{"formula": "W19S36", "sg": "No. 146", "xc": "r2SCAN+rVV10", "volume per atom [Å³/atom]": 18}
{"formula": "In19As14Te7", "sg": "P31m", "xc": "r2SCAN+rVV10", "volume per atom [Å³/atom]": 30}
{"formula": "ReI3", "sg": "Pmmn", "measured": "ReI3 (P21/m): volume = 35.92 Å³/atom (diffraction)", "xc": "r2SCAN+rVV10", "volume per atom [Å³/atom]": 34}
{"formula": "YAl3S6", "sg": "No. 163", "xc": "r²SCAN", "volume per atom [Å³/atom]": 33}
{"formula": "LaYNiGa2", "sg": "No. 63", "xc": "r²SCAN", "volume per atom [Å³/atom]": 22}
{"formula": "AlVO4", "sg": "No. 152", "xc": "r²SCAN", "volume per atom [Å³/atom]": 16}
{"formula": "Li12Al13O26", "sg": "R-3", "xc": "r²SCAN", "volume per atom [Å³/atom]": 8}
{"formula": "cubic spinel NiRh2O4", "xc": "r2SCAN+U", "volume per atom [Å³/atom]": 11}
{"formula": "Tm6Ta5C11", "sg": "No. 10", "xc": "r²SCAN", "volume per atom [Å³/atom]": 13}
{"formula": "orthorhombic CsPbBr3", "measured": "volume = 39.66 Å³/atom (293 K, diffraction)", "xc": "r2SCAN+rVV10", "volume per atom [Å³/atom]": 39}
{"formula": "CsLi2Ba2Pt2", "sg": "I4/mmm", "xc": "r2SCAN+rVV10", "volume per atom [Å³/atom]": 32}
{"formula": "Sn3O4", "sg": "No. 135", "xc": "HSEsol", "volume per atom [Å³/atom]": 16}
{"formula": "LiMg2AlF8", "sg": "No. 113", "xc": "r²SCAN", "volume per atom [Å³/atom]": 10}
{"formula": "Ga32As7P24N", "sg": "No. 215", "xc": "r2SCANh", "volume per atom [Å³/atom]": 20}
{"formula": "KAlTiGeO6", "sg": "No. 5", "xc": "r²SCAN", "volume per atom [Å³/atom]": 23}
{"formula": "Li4Sn", "sg": "C2/m", "xc": "r2SCAN+rVV10", "volume per atom [Å³/atom]": 18}
{"formula": "ZnBe2S3", "sg": "No. 36", "xc": "HSE06", "volume per atom [Å³/atom]": 16}
{"formula": "KYCdSeS2", "sg": "R3m", "xc": "r2SCAN+rVV10", "volume per atom [Å³/atom]": 27}
{"formula": "(SF6)(F2)", "sg": "R-3", "xc": "r2SCAN+rVV10", "volume per atom [Å³/atom]": 14}
{"formula": "W3C2", "sg": "No. 194", "xc": "r²SCAN", "volume per atom [Å³/atom]": 12}
{"formula": "Hf3ZrN4", "sg": "No. 194", "xc": "r²SCAN", "volume per atom [Å³/atom]": 12}
{"formula": "In5Te4Se4", "sg": "P2/m", "xc": "r2SCAN+rVV10", "volume per atom [Å³/atom]": 31}
{"formula": "Ti6Sn2B", "sg": "No. 225", "xc": "r²SCAN", "volume per atom [Å³/atom]": 17}
{"formula": "Ba2La8Al2Bi2O3", "sg": "I4/mmm", "xc": "r²SCAN", "volume per atom [Å³/atom]": 29}